Computed values

At the HSE06+D3 level, Bi2Se3 [C2/m] (at 1 GPa) shows an a of 14.74 Å, a b lattice parameter of 4.007 Å, a cell parameter along the c axis of 9.425 Å, a crystal density of 7.828 g/cm^3, a ⟨dNN⟩ of 2.719 Å and a shortest Bi–X distance (X in the first shell) of 2.713 Å. In experiments on Bi2Se3 (R-3m) at ambient pressure, the density is 7.51 g/cm³ (298 K).
At the r²SCAN level, orthorhombic SbGa₂NAs₂ [Imm2] shows an a of 3.697 Å, a b lattice parameter of 4.118 Å, a cell parameter along the c axis of 16.41 Å, a crystal density of 5.651 g/cm^3 and a ⟨dNN⟩ of 2.284 Å.
According to GGA-PBEsol, monoclinic Cd₄Cu₂S₅O [C2/m] (under 5 GPa pressure) has an a of 5.420 Å, a b lattice parameter of 13.86 Å, a cell parameter along the c axis of 5.429 Å, a crystal density of 6.226 g/cm^3, a ⟨dNN⟩ of 2.280 Å and a shortest S–X distance (X in the first shell) of 2.251 Å.
According to GGA-PBEsol, tetragonal EuNiSn₃ [I4mm] (+0.8% biaxial strain parallel to (001)) has an a of 4.707 Å, a cell parameter along the c axis of 10.54 Å, a crystal density of 8.057 g/cm^3, a ⟨dNN⟩ of 2.659 Å, a shortest Sn–X distance (X in the first shell) of 2.435 Å and a longest Sn–neighbour distance in the first coordination sphere of 2.517 Å.
At the r²SCAN level, La2BiAs [P4/mmm] (at 1.5 GPa) shows an a of 4.517 Å, a cell parameter along the c axis of 6.392 Å, a crystal density of 7.153 g/cm^3, a ⟨dNN⟩ of 3.194 Å, a shortest As–X distance (X in the first shell) of 3.194 Å and a longest As–neighbour distance in the first coordination sphere of 3.196 Å.
According to GGA-PBEsol, monoclinic TlTe₂ [C2/m] (remark: doubtful) has an a of 8.168 Å.
At the r²SCAN+D3(BJ) level, In3Te4 [R-3m] (-0.8% uniaxial strain along [1-100]) shows an a of 4.248 Å, a cell parameter along the c axis of 41.34 Å, a crystal density of 6.558 g/cm^3, a ⟨dNN⟩ of 2.925 Å, a shortest Te–X distance (X in the first shell) of 2.858 Å and a longest Te–neighbour distance in the first coordination sphere of 3.215 Å. When unstrained In3Te4 (hR7, R-3m) is measured, a = 4.27, c = 40.9 Å.
At the r²SCAN level, orthorhombic Hf₂Pt₃Cu₃ [Pmmm] (under 1.5 GPa pressure) shows an a of 3.953 Å, a b lattice parameter of 4.005 Å, a cell parameter along the c axis of 7.635 Å, a crystal density of 15.56 g/cm^3, a ⟨dNN⟩ of 2.742 Å and a shortest Pt–X distance (X in the first shell) of 2.743 Å.
At the r²SCAN+rVV10 level, orthorhombic tin(II) bromide (SnBr₂) [Pnma] shows an a of 8.566 Å, a b lattice parameter of 4.187 Å, a cell parameter along the c axis of 10.45 Å, a crystal density of 4.936 g/cm^3, a ⟨dNN⟩ of 2.813 Å and a closest interatomic contact involving tin of 2.783 Å. In experiments on it, a = 8.394, b = 4.237, c = 10.525 Å (X-ray powder diffraction, on the paper's own axes) and the density is 4.923 g/cm³.
According to r²SCAN, orthorhombic Y₄PdPtAl₂ [Pmm2] has an a of 3.888 Å, a b lattice parameter of 4.392 Å, a cell parameter along the c axis of 11.06 Å, a crystal density of 6.254 g/cm^3 and a ⟨dNN⟩ of 2.863 Å.
At the r²SCAN level, trigonal Ni₂Cu₇ [P3̄1m] shows an a of 4.340 Å, a cell parameter along the c axis of 6.154 Å, a crystal density of 9.302 g/cm^3 and a ⟨dNN⟩ of 2.499 Å.
At the HSE06 level, tetragonal strontium stannate shows an a of 5.676 Å, a cell parameter along the c axis of 8.217 Å, a crystal density of 6.382 g/cm^3 and a ⟨dNN⟩ of 2.160 Å. Measurements on SrSnO3 (orthorhombic, Pnma) find a density of 6.56 g/cm³ (powder, X-ray density).
According to GGA-PBEsol, trigonal SnPt₃Te₈ [P3̄m1] has an a of 8.179 Å, a cell parameter along the c axis of 5.253 Å, a crystal density of 9.411 g/cm^3 and a ⟨dNN⟩ of 2.724 Å.
According to GGA-PBEsol, monoclinic Rb₄CdZnSn₂ [C2/m] has an a of 8.433 Å, a b lattice parameter of 11.26 Å, a cell parameter along the c axis of 6.570 Å, a crystal density of 4.032 g/cm^3, a ⟨dNN⟩ of 3.224 Å and a β (conventional cell) of 90.98 deg.
According to HSE06+D3, C6H4F4I2N2 [P-1] has an a of 6.203 Å, a b lattice parameter of 6.632 Å, a cell parameter along the c axis of 7.398 Å, a crystal density of 2.634 g/cm^3 and a ⟨dNN⟩ of 1.320 Å. In experiments on C6H4F4I2N2 (P-1), a = 6.254, b = 6.44, c = 7.507 Å (single crystal, 180 K, single-crystal X-ray diffraction, on the paper's own axes).
At the r²SCAN level, orthorhombic Ti₃VO₈ [Immm] (+1.5% biaxial strain parallel to (100)) shows an a of 5.859 Å, a b lattice parameter of 6.540 Å, a cell parameter along the c axis of 6.572 Å, a crystal density of 4.254 g/cm^3, a ⟨dNN⟩ of 1.944 Å and a shortest O–X distance (X in the first shell) of 1.933 Å.